We ran MACE-MPA-0+D3(BJ) (machine-learned potential) on O1-nickel(IV) oxide (shear strain of +1.2% between the [1$\bar{1}$00] and [0001] directions) (remark: doubtful: it relaxed to a cell whose proportions differ from the given one's by over 8%; without LO-TO splitting) and found that its highest zone-center phonon is 611 cm-1. We ran Stillinger-Weber (force field) on ordered CdS$_{0.6}$Se$_{0.4}$ (I$\bar{4}$m2) (under uniaxial strain of +1% in the [001] direction) (remark: without LO-TO splitting) and found that its highest zone-center phonon is 375 cm-1. When Pt$_3$Mo (Pm$\bar{3}$m) (at the lattice parameters of CrPt$_3$) is calculated with DFT-PBEsol (remark: without LO-TO splitting), the highest zone-center phonon is 197 cm-1. We ran EAM (force field) on AgZr2Al (P4/mmm) (remark: without LO-TO splitting) and found that its highest zone-center phonon is 232 cm-1. When cubic inverse perovskite Ca$_3$GeO (at 8 gigapascals) is calculated with BLYP (remark: without LO-TO splitting), the highest zone-center phonon is 407 cm-1. When chalcopyrite magnesium silicon diphosphide (under uniaxial strain of -2% in the [110] direction) is calculated with DFT-PBEsol (remark: without LO-TO splitting), the highest zone-center phonon is 481 cm-1. We ran DFT-r2SCAN on SnNiF$_6$ (R$\bar{3}$) (remark: without LO-TO splitting) and found that its highest zone-center phonon is 612 cm-1. When SnHgAu$_2$SeTe$_3$ (Cm) is calculated with DFT-PBEsol (remark: without LO-TO splitting), the highest zone-center phonon is 188 cm-1. When SnCs$_2$Cl$_2$I$_2$ (I4/mmm) (+0.8% (100) biaxial strain) is calculated with HISS+SOC (remark: without LO-TO splitting), the highest zone-center phonon is 112 cm-1. When Ge$_2$C (I$\bar{4}$m2) is calculated with HISS (remark: without LO-TO splitting), the highest zone-center phonon is 703 cm-1. When ZnCuBa$_2$ (R3m) (at 1.5 gigapascals) is calculated with DFT-r2SCAN (remark: without LO-TO splitting), the highest zone-center phonon is 152 cm-1. When PtTi$_3$B$_4$ (Pmmm) is calculated with DFT-PBEsol (remark: without LO-TO splitting), the highest zone-center phonon is 886 cm-1. We ran DFT-HSE06 on CsCl-type CoSc (remark: without LO-TO splitting) and found that its highest zone-center phonon is 230 cm-1. When ordered Sn$_{0.5}$Ge$_{0.25}$Si$_{0.25}$ (P3m1) is calculated with PET-OMAD-S (machine-learned potential) (remark: without LO-TO splitting), the highest zone-center phonon is 320 cm-1. When Ti$_2$Ge$_5$C$_7$ (R3m) (at the lattice parameters of Ti$_2$Si$_5$C$_7$) is calculated with DFT-HSE06 (remark: without LO-TO splitting), the highest zone-center phonon is 891 cm-1. When AlB2-type niobium diboride (P6/mmm) is calculated with MACE-MPA-0 (machine-learned potential) (remark: without LO-TO splitting), the highest zone-center phonon is 758 cm-1. When In$_2$LiSbTe$_2$ (I$\bar{4}$m2) (-0.75% (110) biaxial strain) is calculated with DFT-r2SCAN (remark: without LO-TO splitting), the highest zone-center phonon is 323 cm-1. When SbSeCl (C2/m) (+3% (100) biaxial strain, out-of-plane dimension fixed) is calculated with r2SCAN+D3(BJ) (remark: without LO-TO splitting), the highest zone-center phonon is 230 cm-1. When Ca$_2$V$_2$O$_7$ (calcium pyrovanadate) (P$\bar{1}$) is calculated with DFT-PBEsol (remark: without LO-TO splitting), the highest zone-center phonon is 926 cm-1. When PdYP (P6$_3$/mmc) is calculated with DFT-HSE06 (remark: without LO-TO splitting), the highest zone-center phonon is 307 cm-1. We ran DFT-r2SCAN on LuCaNaH$_6$ (P$\bar{6}$) (-1.5% (0001) biaxial strain) (remark: without LO-TO splitting) and found that its highest zone-center phonon is 1281 cm-1. When Al$_2$Ga$_2$BAs$_5$ (R3m) (+0.5% (10$\bar{1}$0) biaxial strain) is calculated with PET-OMat-S+D3(BJ) (machine-learned potential) (remark: without LO-TO splitting), the highest zone-center phonon is 631 cm-1. When PF$_3$ (trifluorophosphine) (Ama2) (at 2 gigapascals) is calculated with PBEsol+D3(BJ) (remark: without LO-TO splitting), the highest zone-center phonon is 791 cm-1. When Zn$_3$PbSSe$_3$ (P3m1) (at the lattice parameters of CdZn$_3$SSe$_3$) is calculated with DFT-HSE06 (remark: without LO-TO splitting), the highest zone-center phonon is 327 cm-1. Experimentally, unstrained SnO2 (rutile, P42/mnm) has a highest zone-centre phonon of 779.2 cm⁻¹ (powder, Raman). We ran DFT-HSE06 on pyrite-type stannic oxide (Pa$\bar{3}$) (shear strain of +2.25% between the [110] and [001] directions) (remark: without LO-TO splitting) and found that its highest zone-center phonon is 672 cm-1. When Rb4AuBr3 (Cmmm) (on the lattice of Cs4AuBr3) is calculated with GAM (remark: without LO-TO splitting), the highest zone-center phonon is 75 cm-1. When AuMoTi$_2$ (Fm$\bar{3}$m) is calculated with DFT-HSE06 (remark: without LO-TO splitting), the highest zone-center phonon is 241 cm-1. We ran DFT-HSE06 on Al$_3$Rh$_2$ (P$\bar{3}$m1) (at the lattice parameters of Pt$_2$Al$_3$) (remark: without LO-TO splitting) and found that its highest zone-center phonon is 317 cm-1. When ordered In$_{0.25}$Al$_{0.75}$As (P$\bar{4}$3m) is calculated with DFT-r2SCAN (remark: without LO-TO splitting), the highest zone-center phonon is 369 cm-1. When Bi$_2$TiHf$_3$P$_2$ (P3m1) is calculated with DFT-PBEsol (remark: without LO-TO splitting), the highest zone-center phonon is 396 cm-1. When IrKTe$_2$ (P$\bar{3}$m1) is calculated with optB88-vdW (remark: without LO-TO splitting), the highest zone-center phonon is 173 cm-1. We ran MACE-MPA-0 (machine-learned potential) on ordered Pt$_5$Si$_{0.5}$Ge$_{0.5}$ (P$\bar{1}$) (remark: without LO-TO splitting) and found that its highest zone-center phonon is 361 cm-1.